DFT results

Q: What does r²SCAN give for Heusler TiPd2Sn (space group Fm-3m)?
A: The atomic volume is 16.6 Å³/atom.

Q: What does optB88-vdW give for D022-TiGa3 (space group I4/mmm)?
A: The density of states within about 0.2 eV of the Fermi energy is 0.380 states/eV per atom and the Fermi-surface average of v<sub>F</sub> is 5.398 10⁵ m/s.

Q: What does PBEsol+D3(BJ) give for cubic antiperovskite K<sub>3</sub>OI?
A: The reciprocal of the direction-averaged inverse hole effective mass is 1.165 m0.

Q: What does GW (G₀W₀@PBE) give for Be<sub>2</sub>C (space group Fm-3m, #225) (-0.8% (001) biaxial strain)?
A: The computed direct band gap is 5.260 eV.

Q: What does PET-MAD-S 1.6 (machine-learned potential) give for In2AlN3 (space group P-3m1) (-2.4% uniaxial strain along [0001])?
A: The strain energy E<sub>s</sub> is 8.483 meV/atom and the axial stress under uniaxial loading (tensile positive) is -10.14 GPa.

Task: estimate the MS2 result for rutile SnO<sub>2</sub> (space group P4<sub>2</sub>/mnm, #136) (relaxed from the Pnnm structure) (remark: doubtful: it includes the strain energy of another functional's geometry).
Answer: formation enthalpy -1.79 eV per atom
In the lab, it shows a formation enthalpy of -138.8 kcal/mol (rutile).

Task: estimate the PBE result for Al<sub>2</sub>PSb (space group P3m1, #156) (remark: doubtful: the gap is so narrow that the bands may be inverted).
Answer: effective mass of electrons 0.16 m0

Task: estimate the HSE06 result for AlBP<sub>2</sub> (space group R3m, #160).
Answer: computed direct band gap 2.355 eV

Task: estimate the PBEsol0 result for RbN<sub>3</sub> (space group P4/mmm, #123) (+3% (100) biaxial strain, out-of-plane dimension fixed).
Answer: computed band-gap energy 5.57 eV

Q: What does RPBE give for 1T-LiTiS2 (space group P-3m1)?
A: The formation enthalpy is -1.36 eV per atom.

Q: What does r²SCAN give for AuAg<sub>2</sub>In (space group P3m1, #156)?
A: The atomic volume is 18.8 Å³/atom.

Q: What does r²SCAN give for fluorite-type PtIn<sub>2</sub>?
A: The formation enthalpy is -0.61 eV per atom.

Q: What does PET-OMAD-S (machine-learned potential) give for Mg<sub>2</sub>SiO<sub>4</sub> (space group Fd-3m, #227) (+2.4% axial strain in the [001] direction)?
A: The atomic volume is 9.6 Å³/atom.
As measured, unstrained Mg2SiO4 (Fd-3m) has a volume of 9.36 Å³/atom (diffraction).

Q: What does PBE give for γ-TiAl (space group P4/mmm, #123) (-1.5% (001) biaxial strain)?
A: The atomic volume is 16.0 Å³/atom.

Q: What does PBEsol give for TiRhAl<sub>2</sub> (space group P3m1, #156) (in the TiAgAl<sub>2</sub> lattice) (remark: doubtful)?
A: The bulk resistivity at room temperature is 112.9 μΩ·cm.

Q: What does r²SCAN give for yuanjiangite (AuSn)?
A: The atomic volume is 23.0 Å³/atom.
When it is measured, the volume is 22.35 Å³/atom (diffraction).